Calculations on 1T-tin diselenide with PBE+D3(BJ) yield a theoretical smallest valence-to-conduction band gap at the same k-point of 0.807 eV. Experimentally, SnSe2 (P-3m1) has a smallest direct gap of 1.62 eV (CdI2 type (C6), direct transition, optical absorption).
Calculations on monoclinic Ru3ZrSi2Ge2 (space group Pm) with PBE yield an atomic volume of 16.0 Å^3/atom.
With LAK, we obtain for rhombohedral InGa4As5 (space group R3m) a conduction-band effective mass of 0.04 mₑ.
Calculations on Ga2Pb (space group Fd-3m) with PBE+rVV10L yield an electronic DOS in a window of about ±0.2 eV centered on the Fermi energy of 0.443 states/eV per atom.
Calculations on CrFeHgZn (space group P4mm) (at 2 GPa) with PBEsol (remark: not the ground state) yield an electronic DOS in a window of about ±0.2 eV centered on the Fermi energy of 0.813 states/eV per atom, a mean magnitude of the group velocity on the Fermi surface of 2.038 10⁵ m/s, a DOS spin polarization near E_F of -52.69 % and a largest local magnetic moment (spin contribution) of 2.821 μB.
With PBEsol, we obtain for NaNi2 (space group Fd-3m) a mass density of 5.746 g/cm³, a mean distance to the closest neighbouring atom of 2.569 angstrom, a lattice constant a of 6.872 angstrom and an average nearest-neighbor distance at the 6-coordinate Ni site of 2.430 angstrom.
With rev-vdW-DF2, we obtain for Li2AuSn (space group F-43m) (-1.2% biaxial strain in the (111) plane) an atomic volume of 17.3 Å^3/atom. Experimentally, unstrained Li2AuSn (F-43m) has a volume of 16.68 Å³/atom (diffraction).
Calculations on rhombohedral ZnHg4S5 (space group R3m) (ε_biax = -1.6% in the (10-10) plane) with PBE0+D3(BJ)-ATM yield a theoretical smallest valence-to-conduction band gap at the same k-point of 1.252 eV.
Calculations on rhombohedral potassium niobate with PBE yield a static dielectric constant κ of 27.6. Experiment gives KNbO3 (Amm2) a static permittivity of 700 (293 K, approximate value).
Calculations on orthorhombic tantala (Ta2O5) (space group Pmmn) (-1.5% strain applied along the [001] axis) with PBEsol yield a directionally averaged hole effective mass (harmonic mean) of 2.037 mₑ, an energy difference ΔE with respect to the unstrained lattice of 7.117 meV per atom and a uniaxial tensile stress (negative in compression) of -10.89 GPa.
Calculations on tetragonal Na2K2OI2 (space group I4/mmm) (sheared by +5.4% between the [100] and [001] axes) with PBEsol yield a theoretical smallest valence-to-conduction band gap at the same k-point of 1.422 eV.
With rSCAN, we obtain for monoclinic AlGaAg2O4 (space group C2/m) a conduction-band effective mass of 0.28 mₑ.
With PBE, we obtain for orthorhombic chromium tantalate (CrTaO4) (space group Cmmm) a lattice constant a of 6.519 angstrom, a length of lattice vector b of 6.640 angstrom, a c-axis lattice parameter of 3.074 angstrom, a mass density of 7.411 g/cm³, a mean distance to the closest neighbouring atom of 1.996 angstrom and a smallest first-neighbour distance of tantalum of 1.985 angstrom.
With r2SCAN+rVV10, we obtain for trigonal TiZrS4 (space group P-3m1) (remark: doubtful: it includes the strain energy of another functional's geometry) a ΔE_f of -1.69 eV atom⁻¹.
Calculations on monoclinic ReVLi4O6 (space group C2/c) with r²SCAN yield a magnetization M of 0.33 μ_B/atom.
With PET-OMAD-S (machine-learned potential), we obtain for trigonal GeSi3C3Sn (space group P3m1) a K_0 of 138 GPa.